Calculations on BiCd2ClI2Mg (Pm) with PBEsol yield a lowest optical phonon at the zone centre (negative if imaginary) of 12.64 cm⁻¹.

With PBEsol, we obtain for AlN (Fm-3m) a volume of 8.3 Å³/atom. Measurements on AlN (P63mc) find a volume of 10.43 Å³/atom (diffraction).